Calculated properties

Compound & Space group & Case & Method & Remark & Result & measured \\
\hline
CoZrSi & Pnma, orthorhombic & point defect Al_Si, substituted fraction x = 1/8 & r2SCAN meta-GGA & - & length of lattice vector a 6.476 angstrom; lattice constant b 3.876 angstrom; lattice parameter c 7.063 angstrom; ⟨dNN⟩ (dopant site, 9-fold coordination) 2.640 angstrom; ΔV_atom/V_atom 0.988 % & - \\
PbPo & Fm-3m & (110) surface, 9.3 Å film & r2SCAN+rVV10 & - & ionization potential 4.70 eV & - \\
Pt2La2PAsO2 & P4mm, tetragonal & - & r2SCAN meta-GGA & - & length of lattice vector a 4.229 angstrom; lattice parameter c 8.229 angstrom; density 9.091 g/cm³; average nearest-neighbour interatomic distance 2.412 angstrom; Pt–neighbour distance averaged over the 4 closest atoms 2.452 angstrom & - \\
Fe3Sr4LiO12 & Im-3m, cubic & point defect V_O (q = 0) (next to 2 Fe), 40-site supercell & r2SCAN+rVV10 & - & DOS near EF (about ±0.4 eV) 0.205 states/eV per atom; spin polarisation in the vicinity of the Fermi level 0.57 %; highest spin moment of any atom 2.733 μ_B & - \\
Mn3Ge & R-3m, rhombohedral & - & r2SCAN meta-GGA & - & DOS near EF (about ±0.4 eV) 0.748 states/eV per atom; spin polarisation in the vicinity of the Fermi level -32.99 %; isotropic shear modulus μ (Hill approximation) 79.73 GPa; VRH Young's modulus 195.6 GPa; C11 241.6 GPa; C12 66.74 GPa & - \\
Cr3Nb2C2 & C2/m, monoclinic & - & PET-OMat-S (machine-learned potential) & - & volume 11.1 Å3/atom & - \\
(0 1 0) NbTi5 surface & Amm2, orthorhombic & 8.2-Å-thick slab & HSE06 hybrid DFT & - & DOS near EF (about ±0.2 eV) 0.815 states/eV per atom & - \\
Al2AgCuS3Te & P1, triclinic & - & PET-MAD-S 1.6 (machine-learned potential) & - & volume 21.8 Å3/atom & - \\
(1 0 0) Ag2SiS3 surface & Cmc2_1, orthorhombic & 11.4-Å-thick slab & DFT-LDA & - & electron affinity χ 4.33 eV & - \\
MnLiNaI4 & I-4, tetragonal & - & HSE06 hybrid DFT & - & volume 42.4 Å3/atom & - \\
Hf2TiSe2Te4 & - & Br substituting for Te (next to 3 Hf) in a sheet, 1 in 12 & HSE06 hybrid DFT & doubtful: it includes the strain energy of another functional's geometry & substitution energy -0.64 eV & - \\
AgSnBi & F-43m & - & GGA-PBEsol & - & DOS near EF (about ±0.4 eV) 0.382 states/eV per atom & - \\
CuK3C4N4 & R3c, rhombohedral & point defect N_C (q = 0) (3-fold site), 24 atoms per supercell, pure elements as reference & r2SCAN meta-GGA & - & formation energy E_f 1.17 eV & - \\
CrZnPO5 & P-1, triclinic & - & PBEsol+DMFT & - & largest lasting magnetic moment of any d shell in the paramagnetic regime 2.916 μ_B; maximum short-time (τ = 0) d-shell moment 3.047 μ_B & - \\
(1 0 0) ZnHg2Cd2Se5 surface & I-4m2, tetragonal & 4.2-Å-thick slab & HISS & - & electron affinity χ 3.67 eV & - \\
Ni3CuBa2P8 & P-4m2, tetragonal & - & PET-OMat-S (machine-learned potential) & - & ΔHf -0.61 eV per atom & - \\
GaAl2P2Sb & Imm2 & Bi substituting for Sb, 1 in 5 & HLE17 & - & calculated largest Eg near the Fermi energy 1.183 eV; calculated gap between the highest occupied and lowest unoccupied levels 1.183 eV & - \\
Rh2WMg & P4/mmm, tetragonal & - & MS-PBEl & - & DOS near EF (about ±0.2 eV) 0.572 states/eV per atom; average band velocity magnitude at EF 5.846 10⁵ m/s & - \\
TiAg2K2Se4 & C222, orthorhombic & point defect V_Ti (q = 0), 36-site supercell & DFT-LDA & doubtful: the moment doesn't fit the electron count, so bands are partly filled on this k-mesh & net spin magnetic moment per cell 2.733 μ_B; highest spin moment of any atom 0.513 μ_B & - \\
TiGeO4 & P2_12_12, orthorhombic & - & GW (G0W0@r2SCAN) & - & calculated largest Eg near the Fermi energy 3.964 eV; calculated gap between the highest occupied and lowest unoccupied levels 3.964 eV & - \\
(0 1 0) RuB surface & Immm, orthorhombic & 12.3-Å-thick slab & vdW-DF3-opt2 & doubtful: it includes the strain energy of another functional's geometry & E_surf 3.39 J/m^2 & - \\
(11-20) Zn3La2Mg3 surface & R3m, rhombohedral & 7.5-Å-thick slab & SG4 & doubtful: it includes the strain energy of another functional's geometry & E_surf 1.03 J/m^2 & - \\
(1 0 0) GaIn2PSb2 surface & I-4m2, tetragonal & 8.7-Å-thick slab & mBEEF & - & electron affinity χ 4.14 eV & - \\
(1 0 0) ZnGdAsO surface & P4/nmm, tetragonal & 7.9-Å-thick slab & HSEsol & - & net magnetic moment μ 1.75 Bohr magnetons per atom & - \\
W6NbTa & Pmmm, orthorhombic & - & GGA-PBEsol & - & DOS near EF (about ±0.4 eV) 0.438 states/eV per atom & - \\
Hf2CuYN4 & Cmcm, orthorhombic & - & HSE06 hybrid DFT & - & isotropic shear modulus μ (Hill approximation) 131.1 GPa; VRH Young's modulus 325.3 GPa; ν (Hill average) 0.241; polycrystalline longitudinal elastic wave velocity vl 6.267 km s⁻¹; polycrystalline transverse sound velocity 3.661 km s⁻¹; Debye temperature from elastic wave velocities 528.0 K & - \\
SrMnF6 & R-3m & - & PBEsol+U & - & Debye temperature from elastic wave velocities 359.4 K & - \\
Ge4SSe3 & Pm, monoclinic & - & DFT-LDA & - & calculated largest Eg near the Fermi energy 0.490 eV; calculated gap between the highest occupied and lowest unoccupied levels 0.490 eV & GeS0.25Se0.75 (alloy, Pnma): band gap 1.27 eV (nanostructure, diffuse reflectance) \\
(11-20) Al3InP2Sb2 surface & P3m1, trigonal & 8.3-Å-thick slab & r2SCAN meta-GGA & - & E_surf 0.56 J/m^2 & - \\
MgTe & R-3m & Bi substituting for Mg, 1 in 14 & DFT-LDA & doubtful: the moment doesn't fit the electron count, so bands are partly filled on this k-mesh & calculated largest Eg near the Fermi energy 0.610 eV; calculated gap between the highest occupied and lowest unoccupied levels 0.000 eV & undoped MgTe (phase not stated): band gap 3.5 eV (approximate) \\
V3ZrC4 & R-3m, rhombohedral & point defect v_V (q = 0) (site 1 of 2), 32-site supercell & GGA-PBEsol & - & DOS near EF (about ±0.4 eV) 0.429 states/eV per atom & - \\
(11-20) NiCaO3 surface & R-3c, rhombohedral & 8.0-Å-thick slab & GGA-PBEsol & - & work function φ 6.15 eV & - \\